DFT results

compound & symmetry & case & expt. & method & remark & result \\
\hline
NbIrPb & #216 & - & - & optB88-vdW & - & volume per atom 22 Å^3/atom \\
patronite VS$_{4}$ & - & - & band gap 1.0 eV (approximate) & HSE06+D3(BJ) & - & calculated bandgap energy 1.6 eV \\
PbTi$_{2}$SnO$_{6}$ & #38 & biaxially strained by +2.4% in the (001) plane & - & PBEsol & without LO-TO splitting & highest-frequency Γ mode without LO–TO splitting 813 cm⁻¹ \\
TiVCSi & #25 & - & - & HSE06 & - & DOS within ~0.2 eV of E$_{F}$ 0.376 states/eV per atom \\
BaMg$_{2}$P$_{2}$O$_{8}$ & #148 & - & - & r2SCAN+D4 & - & electron effective mass m* 0.44 m_e \\
Na$_{2}$InGaSe$_{4}$ & #82 & at 1.5 gigapascals & - & PBEsol & doubtful: it relaxed to a cell whose proportions differ from the given one's by over 8% & calculated minimum direct band gap 1.480 eV \\
Zn$_{2}$Sc$_{2}$Zr & #139 & - & - & PBEsol & - & bulk modulus 78 GPa \\
BeO & P42/mnm & +2% uniaxial strain along [110] & unstrained BeO (bromellite, P63mc): highest zone-centre phonon 1097 cm⁻¹ (Raman) & PBEsol & without LO-TO splitting & highest-frequency Γ mode without LO–TO splitting 964 cm⁻¹ \\
TaN & P-62m & +0.8% biaxial strain in the (0001) plane & unstrained TaN (P-62m): volume 11.34 Å³/atom (diffraction) & r2SCAN+D3(BJ)+SOC & - & volume per atom 11 Å^3/atom \\
LuCuSn & #186 & - & - & PBEsol & - & DOS within ~0.2 eV of E$_{F}$ 0.155 states/eV per atom \\
Hf$_{4}$Fe & #87 & at 6 gigapascals & - & r2SCAN & - & magnetic moment 0.1 Bohr magnetons per atom \\
YRhC$_{2}$ & #38 & +1% uniaxial strain parallel to [010] & - & HSE06 & without LO-TO splitting & highest-frequency Γ mode without LO–TO splitting 1478 cm⁻¹ \\